Simulation summary

We ran DFT-r2SCAN on ordered CdSn$_{0.5}$Ge$_{0.5}$As$_{2}$ in I-4 and found that its lattice constant a is 6.059 Å, its cell length c is 11.68 Å, its ρ$_{calc}$ is 5.546 g/cm³ and its average nearest-neighbor distance is 2.521 Å.

When Hf$_{4}$CoZn in P4/mmm is calculated with DFT-r2SCAN, the lattice constant a is 3.188 Å, the cell length c is 10.89 Å, the ρ$_{calc}$ is 12.58 g/cm³, the average nearest-neighbor distance is 2.817 Å and the mean nearest-neighbour (NN) distance of cobalt for a coordination number of 8 is 2.740 Å.

When TiTaW$_{2}$ in Pmmm is calculated with DFT-r2SCAN, the lattice constant a is 3.184 Å, the cell length b is 4.504 Å, the cell length c is 4.572 Å, the ρ$_{calc}$ is 15.11 g/cm³ and the average nearest-neighbor distance is 2.758 Å.

We ran DFT-r2SCAN on KLiMgTe2 in I-4m2 and found that its lattice constant a is 4.541 Å, its cell length c is 15.06 Å, its ρ$_{calc}$ is 3.482 g/cm³ and its average nearest-neighbor distance is 3.012 Å.

We ran DFT-r2SCAN on CuBS$_{2}$ in I-42d (biaxially strained by +2% in the (110) plane) and found that its lattice constant a is 5.012 Å, its cell length c is 9.223 Å, its ρ$_{calc}$ is 3.972 g/cm³, its average nearest-neighbor distance is 2.034 Å, its minimum distance from B to its nearest neighbors is 1.958 Å and its distance from boron to the furthest atom in its first coordination sphere is 1.978 Å. Experiment gives unstrained CuBS2 (I-42d) a = 5.044, c = 8.947 Å (powder X-ray diffraction).

When RuCu$_{8}$ in I4/mmm (pressurized to 12 GPa) is calculated with DFT-r2SCAN, the lattice constant a is 7.506 Å, the cell length c is 3.543 Å, the ρ$_{calc}$ is 10.14 g/cm³, the average nearest-neighbor distance is 2.465 Å, the minimum distance from Ru to its nearest neighbors is 2.523 Å and the distance from ruthenium to the furthest atom in its first coordination sphere is 2.528 Å.

When Ba2ZnIn in P4/mmm is calculated with DFT-r2SCAN, the lattice constant a is 5.970 Å, the cell length c is 4.136 Å, the ρ$_{calc}$ is 5.125 g/cm³ and the average nearest-neighbor distance is 3.631 Å.

When Ir5RhSi4 in C2/m (+2.4% biaxial strain in the (001) plane) is calculated with DFT-r2SCAN, the lattice constant a is 12.62 Å, the cell length b is 4.083 Å, the cell length c is 6.849 Å, the ρ$_{calc}$ is 13.43 g/cm³, the average nearest-neighbor distance is 2.417 Å and the minimum distance from Ir to its nearest neighbors is 2.386 Å.

We ran DFT-r2SCAN on stannite Cu$_{2}$HgGeS$_{4}$ (biaxially strained by -0.5% in the (110) plane) and found that its lattice constant a is 5.504 Å, its cell length c is 10.44 Å, its ρ$_{calc}$ is 5.548 g/cm³, its average nearest-neighbor distance is 2.300 Å, its minimum distance from Hg to its nearest neighbors is 2.562 Å and its distance from mercury to the furthest atom in its first coordination sphere is 2.565 Å. Experiment gives unstrained Cu2HgGeS4 (I-42m) a = 5.487, c = 10.542 Å (diffraction). Experiment gives unstrained Cu2HgGeS4 (low-temperature tetragonal, I-42m) a density of 5.5339 g/cm³ (calculated from X-ray cell).

We ran DFT-r2SCAN on CaPdAgSi$_{2}$ in I-4m2 and found that its lattice constant a is 4.240 Å, its cell length c is 10.08 Å, its ρ$_{calc}$ is 5.693 g/cm³ and its average nearest-neighbor distance is 2.578 Å.

When GeC in P-6m2 (-2% biaxial strain in the (0001) plane) is calculated with DFT-r2SCAN, the lattice constant a is 3.156 Å, the cell length c is 10.86 Å, the ρ$_{calc}$ is 6.002 g/cm³, the average nearest-neighbor distance is 1.867 Å, the minimum distance from C to its nearest neighbors is 1.604 Å and the distance from carbon to the furthest atom in its first coordination sphere is 1.968 Å.

When CoTe$_{5}$ in P2/m (pressurized to 1 GPa) is calculated with DFT-PBEsol, the lattice constant a is 3.851 Å, the cell length b is 5.856 Å, the cell length c is 7.343 Å, the ρ$_{calc}$ is 7.205 g/cm³, the average nearest-neighbor distance is 2.746 Å and the minimum distance from Te to its nearest neighbors is 2.517 Å.

When Cd$_{2}$AsI in I-42d is calculated with DFT-HSE06, the lattice constant a is 6.513 Å, the cell length c is 12.99 Å, the ρ$_{calc}$ is 5.145 g/cm³, the average nearest-neighbor distance is 2.707 Å and the mean nearest-neighbour (NN) distance of arsenic for a coordination number of 4 is 2.568 Å.

We ran DFT-HSE06 on ordered TiPtGe$_{0.5}$Si$_{0.5}$ in R3m and found that its lattice constant a is 4.164 Å, its cell length c is 40.82 Å, its ρ$_{calc}$ is 9.537 g/cm³ and its average nearest-neighbor distance is 2.536 Å.

When CoIn$_{4}$ in Pm-3m is calculated with DFT-r2SCAN, the lattice constant a is 4.956 Å, the ρ$_{calc}$ is 7.070 g/cm³ and the average nearest-neighbor distance is 2.683 Å.

When Ni4Al in I4/m is calculated with DFT-r2SCAN, the lattice constant a is 5.534 Å, the cell length c is 3.547 Å, the ρ$_{calc}$ is 8.004 g/cm³, the average nearest-neighbor distance is 2.442 Å and the mean nearest-neighbour (NN) distance of nickel for a coordination number of 12 is 2.484 Å.

When SnPb$_{5}$Te$_{6}$ in P-31m is calculated with DFT-r2SCAN, the lattice constant a is 7.853 Å, the cell length c is 7.880 Å, the ρ$_{calc}$ is 7.578 g/cm³ and the average nearest-neighbor distance is 3.257 Å.

We ran DFT-r2SCAN on lonsdaleite silicon and found that its lattice constant a is 3.832 Å, its cell length c is 6.342 Å, its ρ$_{calc}$ is 2.313 g/cm³, its average nearest-neighbor distance is 2.353 Å and its mean nearest-neighbour (NN) distance of silicon for a coordination number of 4 is 2.357 Å. Experimentally, Si (P63/mmc) has a = 3.8, c = 6.28 Å (Si(IV), hexagonal hP4, 293 K, metastable phase). Experimentally, Si (phase not stated) has a density of 2.33 g/cm³ (77 K).

When CaLaCuGa in F-43m is calculated with DFT-r2SCAN, the lattice constant a is 7.323 Å, the ρ$_{calc}$ is 5.282 g/cm³ and the average nearest-neighbor distance is 3.171 Å.

When HfAg$_{5}$ in P4/mmm (biaxially strained by +2% in the (001) plane) is calculated with DFT-r2SCAN, the lattice constant a is 3.020 Å, the cell length c is 11.92 Å, the ρ$_{calc}$ is 10.96 g/cm³, the average nearest-neighbor distance is 2.898 Å, the minimum distance from Ag to its nearest neighbors is 2.872 Å and the lattice strain perpendicular to the (001) planes is -3.073 %.

We ran DFT-r2SCAN on NbVAl$_{6}$ in P4/mmm and found that its lattice constant a is 3.793 Å, its cell length c is 8.407 Å, its ρ$_{calc}$ is 4.198 g/cm³ and its average nearest-neighbor distance is 2.682 Å.

When CaPd$_{3}$B in P4mm is calculated with DFT-r2SCAN, the lattice constant a is 4.027 Å, the cell length c is 4.800 Å, the ρ$_{calc}$ is 7.897 g/cm³, the average nearest-neighbor distance is 2.267 Å, the minimum distance from Ca to its nearest neighbors is 2.892 Å and the distance from calcium to the furthest atom in its first coordination sphere is 3.244 Å.

We ran DFT-r2SCAN on rhombohedral BaTiO3 in R3m and found that its lattice constant a is 5.678 Å, its cell length c is 6.981 Å, its ρ$_{calc}$ is 5.960 g/cm³, its average nearest-neighbor distance is 2.067 Å and its minimum distance from Ti to its nearest neighbors is 1.889 Å. As measured, it has a = 5.654, c = 6.954 Å (diffraction). As measured, BaTiO3 (phase not stated) has a density of 6.017 g/cm³ (annealed commercial powder, X-ray diffraction).

We ran DFT-HSE06 on Rb$_{2}$LiBi in Cmcm (biaxially strained by -2% in the (001) plane) and found that its lattice constant a is 11.04 Å, its cell length b is 8.747 Å, its cell length c is 6.734 Å, its ρ$_{calc}$ is 3.953 g/cm³, its average nearest-neighbor distance is 3.227 Å and its minimum distance from Bi to its nearest neighbors is 2.735 Å.